DFT results

With GGA-PBEsol, we obtain for La4TiTeSe2 (I4/mmm, no. 139) a net spin moment of 0.37 μB per atom.
With MVS, we obtain for Fr2NaLiSe2 (P-4m2, no. 115) a hole effective mass (harmonic mean over directions) of 1.131 mₑ.
With GGA-PBEsol, we obtain for Zr4MoN4 (I4/m, no. 87) a V/N of 12.5 A^3/atom.
Calculations on Ag3Cd2F7 (I4/mmm, no. 139) (at 16 GPa) with GGA-PBEsol yield a theoretical min. direct gap of 0.761 eV.
Calculations on Sr4Hf4O11 (Amm2, no. 38) with HSE06 yield a theoretical band gap E_g of 1.54 eV.
With PET-OMat-S (machine-learned potential), we obtain for NbRu8 (I4/mmm) a modulus of rigidity (Hill average) of 127.9 GPa, an E_VRH of 331.1 GPa, an elastic tensor component C11 of 447.7 GPa, an elastic tensor component C12 of 144.7 GPa, an elastic tensor component C13 of 210.3 GPa and an elastic tensor component C33 of 392.0 GPa.
With r²SCAN, we obtain for Ru3Ni2 (R-3m, no. 166) (on the lattice of Co3Ni2) a DOS near E_F (about ±0.2 eV) of 1.032 states/eV per atom, a spin polarization near the Fermi level of -25.13 % and a max. atomic spin moment m_s of 0.504 μ_B.
With WC, we obtain for anatase TiO2 (I4_1/amd, no. 141) (-3% biaxial strain in the (001) plane) a V/N of 11.3 A^3/atom. Experimentally, unstrained TiO2 (I41/amd) has a volume of 11.37 Å³/atom (298 K, diffraction).
Calculations on Ti2MoGe6 (C222) (+1% biaxial strain in the (001) plane) with SevenNet-l3i5 (machine-learned potential) yield a strain-induced change in total energy of 2.332 meV/atom and a ⟨σ_∥⟩ (tension positive) of 2.297 GPa.
With HSE06, we obtain for La4In2O (I4/mmm, no. 139) a heat of formation of -1.19 eV per atom.
Calculations on YCu7O12 (Im-3, no. 204) with r²SCAN yield a heat of formation of -1.04 eV per atom.
With HSE06, we obtain for TaNbW2Co8 (P3m1, no. 156) (-4.5% uniaxial strain along [1-100], other dimensions held) a theoretical band gap E_g of 0.00 eV.
With HSE06, we obtain for CaPb2Hf3O9 (Cmmm, no. 65) (at 3 GPa) (remark: doubtful: the k-points may have missed a band edge, or a crossing of bands) a theoretical band gap E_g of 4.27 eV.
Calculations on C38H40Cl6N6O2S2 (P-1, no. 2) (at 2 GPa) with rVV10 yield a lowest zone-center optical phonon frequency (negative if imaginary) of 35.37 cm⁻¹.
Calculations on WTa4C5 (R3m, no. 160) with vdW-DF2 yield a DOS near E_F (about ±0.2 eV) of 0.376 states/eV per atom.
Calculations on Ge2TiTe4 (C2/m) with HSE06 yield a theoretical band gap E_g of 0.00 eV.